Calculated properties

Formula & Space group & System & observed & Method & Remark & Result \\
\hline
TaW$_3$Mo$_4$ & Pmmm, orthorhombic & -0.75% biaxial strain in the (100) plane & - & PBEsol & - & volume 16 Å³/atom \\
Cd$_3$Hg$_2$STe$_4$ & R3m, rhombohedral & - & - & r2SCAN & without LO-TO splitting & top optical phonon 245 cm-1 \\
Mo$_4$STe$_7$ & P3m1, trigonal & -3% uniaxial strain along [0001], other dimensions held & - & rVV10 & - & lowest optical phonon at the zone centre (negative if imaginary) 18.57 cm⁻¹ \\
CuPt-type InAlP$_2$ & - & - & Al0.5In0.5P (alloy, F-43m): smallest direct gap 2.69 eV (film, 5 K) & HSE06 & - & computed smallest direct gap 2.424 eV \\